Calculated properties

With GGA-PBEsol, we obtain for TaP [I41md] (-3.6% uniaxial strain along [001]) (remark: without LO-TO splitting) a top optical phonon of 421 cm-1. Experiment gives unstrained TaP (I41md) a highest zone-centre phonon of 411 cm⁻¹ (single crystal, Raman at room temperature).
With AM05, we obtain for HfPt [P4/nmm] a calculated band gap of 0.00 eV.
With optB88-vdW, we obtain for the Co-Sn compound CoSn2 [Fm-3m, #225] (ε_biax = -1% in the (001) plane) a volume of 20.6 Å³/atom. In experiments on unstrained CoSn2 (I4/mcm), the volume is 18.42 Å³/atom (diffraction).
Calculations on the Ti-Pt compound TiPt [P2_1/m, #11] with optB86b-vdW (remark: doubtful: it includes the strain energy of another functional's geometry) yield an energy of formation of -0.95 eV/atom.
With r²SCAN, we obtain for cubic Na3Sb a volume of 25.7 Å³/atom. When Na3Sb (P63/mmc) is measured, the volume is 29.48 Å³/atom (diffraction).
With r²SCAN, we obtain for TaNbN (tantalum niobium nitride) [P31m, #157] a phonon-limited resistivity at 300 K of 34.3 μΩ cm.
With HSE06+D3(BJ), we obtain for Sc2Si4O11 [P-1, #2] (same cell size and shape as Al2Si4O11) a calculated smallest direct gap of 6.087 eV.
Calculations on BaMg2S3 (barium magnesium sulfide) [P-3m1, #164] with optB88-vdW yield a hole mass (harmonic mean over directions) of 0.456 m_e.
With HSE06, we obtain for Sc4ZrN4 (scandium zirconium nitride) [I4/m, #87] a calculated band gap of 0.00 eV.
Calculations on Ga2AlNSb2 [I-4m2, #119] with r²SCAN yield a density of states within about 0.2 eV of the Fermi level of 0.352 states/eV per atom.
Calculations on TlBiF4 (thallium bismuth fluoride) [P4/mmm, #123] with SevenNet-l3i5 (machine-learned potential) yield a volume of 18.3 Å³/atom.
With rVV10, we obtain for orthorhombic Sb2Se3 [Pnma, #62] (ε_biax = -3% in the (100) plane) a volume of 28.3 Å³/atom. When unstrained Sb2Se3 (Pnma) is measured, the volume is 26.92 Å³/atom (diffraction).